HSE06+SOC run on SnAgSc (space group P-62m), free carriers (electrons) finished: Seebeck coefficient S at T = 600 K and doping concentration 1e+18 cm⁻³ = -15 μV K⁻¹, Seebeck coefficient S at T = 600 K and doping concentration 1e+19 cm⁻³ = -15 μV K⁻¹, Seebeck coefficient S at T = 600 K and doping concentration 1e+20 cm⁻³ = -16 μV K⁻¹, Seebeck coefficient S at T = 600 K and doping concentration 1e+21 cm⁻³ = -13 μV K⁻¹
r²SCAN+SOC run on HgS (mercury sulfide) (space group P6_3/m) (remark: The undoped crystal's own electrons and holes change the coefficient by 10 μV/K or more up to 10¹⁸ per cm³ at 300 K, up to 10¹⁹ at 600 K and up to 10²⁰ at 900 K, and the second set's often at heavier doping and lower temperature too. Those values, of which some even have their sign reversed, hang on the gap, and on giving electrons and holes the same relaxation time. r2SCAN usually makes a gap too narrow. HSE06 gives these bands a gap of 0.67 eV) finished: Seebeck coefficient at zero doping and T = 300 K = -49 μV K⁻¹, Seebeck coefficient at zero doping and T = 600 K = -43 μV K⁻¹, Seebeck coefficient at zero doping and T = 900 K = -48 μV K⁻¹
r²SCAN+rVV10 run on GdCsSiS4 (space group P2_12_12_1), T = 300 K finished: median vg (heat carriers, lowest-κ direction) = 1.2 km s⁻¹, median τph (heat carriers, lowest-κ direction) = 14 ps
HSE06 run on güggenite (MgCu2O3), 1s core orbital of oxygen finished: core-level-to-VBM binding energy difference = 527.10 eV
r²SCAN+SOC run on Y2SrF8 (space group C2/m), free carriers (electrons) finished: Seebeck coefficient S at T = 600 K and doping concentration 1e+18 cm⁻³ = -598 μV K⁻¹, Seebeck coefficient S at T = 600 K and doping concentration 1e+19 cm⁻³ = -401 μV K⁻¹, Seebeck coefficient S at T = 600 K and doping concentration 1e+20 cm⁻³ = -212 μV K⁻¹, Seebeck coefficient S at T = 600 K and doping concentration 1e+21 cm⁻³ = -75 μV K⁻¹
r2SCAN run on AgInS2 (silver indium sulfide) (space group Pna2_1) finished: most intense Raman peak = 268 cm⁻¹, area fraction of the most intense Raman line in per cent = 48, scattering efficiency of the most intense Raman band = 5000 ×10⁻⁹ per cm per sr, total Raman scattering efficiency S = 10000 ×10⁻⁹ per cm per sr, ⟨ε∞⟩ = 6.42
r2SCAN run on BaGe2F6 (space group C2/c) finished: cV(298 K) = 0.498 J g⁻¹ K⁻¹
r2SCAN run on ZnSe (zinc selenide) finished: VBM shift per unit temperature at 300 K excluding lattice expansion = 0.18 meV/K, zero-point renormalization of the valence band maximum at fixed lattice parameters = 35 meV, VBM renormalization at 300 K without thermal expansion = 74 meV
r2SCAN run on Ba3Lu2O6 (space group I4/mmm) finished: most intense Raman peak = 54 cm⁻¹, area fraction of the most intense Raman line in per cent = 31, scattering efficiency of the most intense Raman band = 100 ×10⁻⁹ per cm per sr, total Raman scattering efficiency S = 330 ×10⁻⁹ per cm per sr, ⟨ε∞⟩ = 3.92
r2SCAN run on CaGe4O9 (space group C2), T = 300 K finished: median vg (heat carriers, lowest-κ direction) = 2.5 km s⁻¹, median τph (heat carriers, lowest-κ direction) = 9.2 ps
r2SCAN run on BaCdP2O7 (space group P-1) finished: rms atomic displacement of barium per Cartesian direction at 0 K = 0.039 Å, rms atomic displacement of cadmium per Cartesian direction at 0 K = 0.042 Å, rms atomic displacement of phosphorus per Cartesian direction at 0 K = 0.042 Å, rms atomic displacement of oxygen per Cartesian direction at 0 K = 0.060 Å
r2SCAN run on Pb3O4 (red lead) (space group Pbam), T = 300 K finished: median MFP of heat-carrying phonons = 6.9 nm, median group velocity of heat-carrying phonons = 1.6 km s⁻¹, τ_median of heat-conducting phonons = 4.4 ps
r2SCAN run on CuAgBaS2 (space group Cmme) finished: mean LO phonon frequency ωLO = 23 meV
r²SCAN+SOC run on NbSbO4 (space group Pna2_1), free carriers (electrons) finished: Seebeck coefficient S at T = 900 K and doping concentration 1e+18 cm⁻³ = -831 μV K⁻¹, Seebeck coefficient S at T = 900 K and doping concentration 1e+19 cm⁻³ = -633 μV K⁻¹, Seebeck coefficient S at T = 900 K and doping concentration 1e+20 cm⁻³ = -434 μV K⁻¹, Seebeck coefficient S at T = 900 K and doping concentration 1e+21 cm⁻³ = -236 μV K⁻¹
r2SCAN run on AlGaCu2Se4 (space group I-4) finished: elastic tensor component C11 = 97.2 GPa, elastic tensor component C12 = 56.5 GPa, elastic tensor component C13 = 58.5 GPa, elastic tensor component C33 = 98.3 GPa, elastic tensor component C44 = 43.5 GPa, elastic tensor component C66 = 43.3 GPa
r2SCAN run on BaH2SiP4O14 (space group P-1), T = 300 K finished: median MFP of heat-carrying phonons = 6.3 nm, median group velocity of heat-carrying phonons = 2.4 km s⁻¹, τ_median of heat-conducting phonons = 3.0 ps
r²SCAN+SOC run on IrSbP (space group P2_1/c) (remark: The undoped crystal's own electrons and holes change the coefficient by 10 μV/K or more up to 10¹⁸ per cm³ at 900 K, and the second set's often at heavier doping and lower temperature too. Those values hang on the gap, and on giving electrons and holes the same relaxation time. r2SCAN usually makes a gap too narrow. HSE06 gives these bands a gap of 1.39 eV) finished: relaxation-time-normalized electrical conductivity of the undoped crystal at 600 K = 0.00055 ×10¹⁸ per Ω m s, relaxation-time-normalized electrical conductivity of the undoped crystal at 900 K = 0.030 ×10¹⁸ per Ω m s
r²SCAN+SOC run on IrSbSe (space group Pca2_1), p-type conduction (remark: The undoped crystal's own electrons and holes change the coefficient by 10 μV/K or more up to 10¹⁸ per cm³ at 900 K, and the second set's often at heavier doping and lower temperature too. Those values hang on the gap, and on giving electrons and holes the same relaxation time. r2SCAN usually makes a gap too narrow. HSE06 gives these bands a gap of 1.55 eV) finished: maximum power factor divided by relaxation time at 300 K = 27 ×10¹⁰ W/(m K² s), maximum power factor divided by relaxation time at 600 K = 45 ×10¹⁰ W/(m K² s), maximum power factor divided by relaxation time at 900 K = 54 ×10¹⁰ W/(m K² s)
r2SCAN run on ordered ScSe0.75S0.25 (space group Cmmm) finished: bulk resistivity at room temperature = 61.0 μΩ cm
r²SCAN+SOC run on NASICON-type SrTi4P6O24, free carriers (electrons) (remark: The electrons are so heavy that they may hop rather than move in bands, which the calculation assumes) finished: Seebeck coefficient S at T = 600 K and doping concentration 1e+18 cm⁻³ = -858 μV K⁻¹, Seebeck coefficient S at T = 600 K and doping concentration 1e+19 cm⁻³ = -659 μV K⁻¹, Seebeck coefficient S at T = 600 K and doping concentration 1e+20 cm⁻³ = -461 μV K⁻¹, Seebeck coefficient S at T = 600 K and doping concentration 1e+21 cm⁻³ = -262 μV K⁻¹
r2SCAN run on L10 InMg finished: 298 K rms displacement ⟨u_c²⟩^(1/2) of magnesium atoms = 0.138 Å, root mean square atomic displacement (Mg, ⊥ c, 298 K) = 0.130 Å, 298 K rms displacement ⟨u_c²⟩^(1/2) of indium atoms = 0.126 Å, root mean square atomic displacement (In, ⊥ c, 298 K) = 0.120 Å
r²SCAN+rVV10 run on AcCl3 (space group P63/m) finished: phonon cut-off frequency ν_max = 247 cm⁻¹, phonon band centre = 148 cm⁻¹, θD (from mean phonon frequency) = 285 K, width of the widest forbidden frequency range between phonon bands = 19 cm⁻¹, zero-point energy (ZPE) = 27.6 meV atom⁻¹, cV(298 K) = 0.285 J g⁻¹ K⁻¹
r2SCAN run on kotoite-type magnesium orthoborate finished: Mg a-axis RMS displacement at 298 K = 0.070 Å, rms displacement of Mg along the b axis at 298 K = 0.070 Å, 298 K rms displacement ⟨u_c²⟩^(1/2) of magnesium atoms = 0.073 Å, B a-axis RMS displacement at 298 K = 0.061 Å, rms displacement of B along the b axis at 298 K = 0.070 Å, 298 K rms displacement ⟨u_c²⟩^(1/2) of boron atoms = 0.067 Å
r2SCAN run on BiY3O7 (space group P-1) finished: vibrational contribution to the free energy at 50 K = 59 meV atom⁻¹, vibrational contribution to the free energy at 100 K = 58 meV atom⁻¹, vibrational contribution to the free energy at 200 K = 48 meV atom⁻¹, vibrational contribution to the free energy at 298 K = 30 meV atom⁻¹, vibrational contribution to the free energy at 600 K = -62 meV atom⁻¹, vibrational contribution to the free energy at 1000 K = -241 meV atom⁻¹
r2SCAN run on Ni3Te2 (space group P2_1/m) finished: V/N = 17.3 A^3/atom; vs experiment: volume = 17.41 Å³/atom (diffraction)
r2SCAN run on stannite copper zinc silicon sulfide (space group I-42m), T = 600 K finished: lattice thermal conductivity along the a axis within a single 100 nm grain = 2.0 W/m·K, lattice thermal conductivity along the b axis within a single 100 nm grain = 2.0 W/m·K, c-axis lattice thermal conductivity of a single 100 nm grain = 1.7 W/m·K
r²SCAN+SOC run on BiHSe2O6 (space group Cc), free carriers (electrons) finished: Seebeck coefficient S at T = 300 K and doping concentration 1e+18 cm⁻³ = -623 μV K⁻¹, Seebeck coefficient S at T = 300 K and doping concentration 1e+19 cm⁻³ = -425 μV K⁻¹, Seebeck coefficient S at T = 300 K and doping concentration 1e+20 cm⁻³ = -228 μV K⁻¹, Seebeck coefficient S at T = 300 K and doping concentration 1e+21 cm⁻³ = -52 μV K⁻¹
r2SCAN run on ordered Hf0.5Zr0.5O2 (space group P2_1) finished: Fröhlich polaron binding energy Ep (hole) = 257 meV, Fröhlich binding energy for electrons = 272 meV
r2SCAN run on PtSi3As2 (space group P1) finished: vibrational contribution to the free energy at 50 K = 48 meV atom⁻¹, vibrational contribution to the free energy at 100 K = 45 meV atom⁻¹, vibrational contribution to the free energy at 200 K = 33 meV atom⁻¹, vibrational contribution to the free energy at 298 K = 12 meV atom⁻¹, vibrational contribution to the free energy at 600 K = -94 meV atom⁻¹, vibrational contribution to the free energy at 1000 K = -291 meV atom⁻¹
r²SCAN+rVV10 run on C4H4CuN3O3 (space group Pnma) (remark: without LO-TO splitting) finished: top zone-centre optical mode = 3225 cm⁻¹
r²SCAN+SOC run on SnAu2BaSeS3 (space group P1) (remark: The undoped crystal's own electrons and holes change the coefficient by 10 μV/K or more up to 10¹⁸ per cm³ at 900 K, and the second set's often at heavier doping and lower temperature too. Those values hang on the gap, and on giving electrons and holes the same relaxation time. r2SCAN usually makes a gap too narrow. HSE06 gives these bands a gap of 1.42 eV) finished: intrinsic carrier concentration at 600 K = 2.6e+15 per cm³, intrinsic carrier concentration at 900 K = 1.3e+17 per cm³
r2SCAN run on Gd4Hf3O12 (space group P-1), at 300 K finished: median MFP of heat-carrying phonons = 73 nm, median group velocity of heat-carrying phonons = 2.8 km s⁻¹, τ_median of heat-conducting phonons = 19 ps